PbSe2O5 (P21/c), -0.5% uniaxial strain along [010] by r2SCAN meta-GGA => a 4.576 Å, b lattice parameter 9.484 Å, lattice parameter c 12.54 Å, theoretical density 5.811 g/cm^3, ⟨d_NN⟩ 1.800 Å, d_min(Se–first shell) 1.670 Å; vs measured: PbSe2O5 (P21/c): a = 4.515 Å (295 K, diffraction structure determination, on the paper's own axes); unstrained PbSe2O5 (monoclinic): density 5.93 g/cm³ (X-ray diffraction)
ordered PbZr0.5Ti0.5O3 (No. 38), +1% strain applied along the [100] axis by DFT-LDA => calculated smallest direct gap 2.177 eV
orthorhombic platinum monogermanide, (001) in-plane biaxial strain of +2.25% by rSCAN => D(E) averaged from about 0.2 eV below to about 0.2 eV above E_F 0.229 states/eV per atom
lead zirconium oxide (PbZrO3) (No. 38), (001) in-plane biaxial strain of +1.6% by r2SCAN meta-GGA => calculated band gap E_g 3.10 eV
WC-type zirconium monosulfide by DFT (PBEsol) => mean atomic volume 17.3 Å3/atom; vs measured: ZrS (P4/nmm): volume 19.88 Å³/atom (diffraction)
BaAl4 (I4/mmm) by rev-vdW-DF2+U => mean atomic volume 23.5 Å3/atom
Ti2CN (R-3m), +0.8% uniaxial strain along [0001] by DFT (PBEsol) => D(E) averaged from about 0.2 eV below to about 0.2 eV above E_F 0.331 states/eV per atom, energy difference ΔE with respect to the unstrained lattice 0.827 meV atom⁻¹, σ (uniaxial, tension positive) 3.608 GPa
tungsten diselenide (WSe2), 2D sheet, using the TiSe2 cell parameters by revPBE => work function Φ 4.65 eV